DFT results

CeSF [No. 129] by LDA (VWN) => density of states within about 0.2 eV of the Fermi energy 2.905 states/eV per atom, spin polarization near E_F 95.80 %, highest spin moment of any atom 0.860 μ_B
RbGeCl₃ [No. 63] by DFT (r2SCAN) => reciprocal of the direction-averaged inverse hole effective mass 0.544 mₑ, structural energy difference relative to the R3̄ form 30.43 meV/atom
C₆H₅BrN₂ [No. 2], at 1 GPa by rVV10 (remark: doubtful) => electron effective mass m* 3.39 mₑ
Pt₂Al₃ [No. 164] by vdW-DF3-opt1 => formation energy from the elements -1.0 eV per atom; vs expt.: formation enthalpy -475 kJ/mol (quoted from the de Boer and Pretorius compilations)
Ba₂CaOsO₆ [No. 87] by SCAN+rVV10 (remark: not the ground state) => magnetization M 0.2 μ_B/atom
CsHgSbCl₆ [No. 149] by TPSSh => calculated E_gap 3.2 eV
Lu2IrCo [P4/mmm], at 2.5 GPa by DFT (r2SCAN) => a-axis lattice constant 4.667 Å, c 3.296 Å, volumetric mass density 13.90 g/cm3, mean NN distance 2.857 Å, shortest bond length from Co to its first coordination sphere 2.857 Å, maximum first-shell Co–neighbour separation r_max 2.857 Å
In3PAs2 [P-3m1] by WC (remark: doubtful) => density of states within about 0.2 eV of the Fermi energy 0.493 states/eV per atom
Cs₃SO₄H [No. 215] by DD-PBE0 => calculated E_gap 5.5 eV
InGa₃Sb₃As [No. 160] by PET-OMat-S (machine-learned potential) => formation energy from the elements -0.2 eV per atom
Ag2GeS3 [Cc], +1.5% biaxial strain in the (001) plane by DFT (r2SCAN) => electron effective mass m* 0.16 mₑ
Lu5CSe4 [I4/m] by r2SCAN+SOC => calculated E_gap 0.0 eV
TiRhPdGa [F-43m] by WC (remark: doubtful: it includes the strain energy of another functional's geometry) => formation energy from the elements -0.7 eV per atom
Mn₂IrRh₂PtAl₂ [No. 82] by SevenNet-l3i5 (machine-learned potential) => formation energy from the elements -0.7 eV per atom
orthorhombic GeSe, +1.5% biaxial strain in the (001) plane by rev-vdW-DF2 => mean atomic volume 24 Å³/atom; vs expt.: unstrained GeSe (Pnma): volume 22.91 Å³/atom (diffraction)
N [No. 71] by rev-vdW-DF2 => electron effective mass m* 2.03 mₑ
Sn₂Pb₂HgTe₅ [No. 8] by PET-OMat-S (machine-learned potential) => frequency of the lowest Γ-point optical mode (negative values denote imaginary frequencies) 19.30 cm^-1
Mg3BN3 [P4/mmm], +1.5% biaxial strain in the (100) plane by M11 => calculated minimum vertical band gap 6.463 eV
NaFeS₂ [No. 122] by DFT (r2SCAN) => mean atomic volume 23 Å³/atom; vs expt.: NaFeS2 (I222): volume 22.84 Å³/atom (diffraction)
ZnHgSSe [No. 156], -1.5% biaxial strain in the (10-10) plane by DFT (PBEsol) (remark: doubtful: the gap is so narrow that the bands may be inverted) => electron effective mass m* 0.04 mₑ
Ti₆SiGe₅ [No. 5] by SevenNet-l3i5 (machine-learned potential) => frequency of the lowest Γ-point optical mode (negative values denote imaginary frequencies) 94.45 cm^-1
KReBr₆ [No. 148] by AM05 (remark: doubtful: it includes the strain energy of another functional's geometry) => formation energy from the elements -0.6 eV per atom
EuPtAl₂ [No. 160] by PBEsol+SOC => magnetization M 1.7 μ_B/atom
Bi₂O₂Se [No. 139], +1.5% shear strain between [001] and [100] by HISS+SOC (remark: doubtful) => reciprocal of the direction-averaged inverse hole effective mass 0.451 mₑ; vs expt.: unstrained Bi2O2Se (I4/mmm): hole mass 0.3 m_e (single crystal, transverse, ARPES)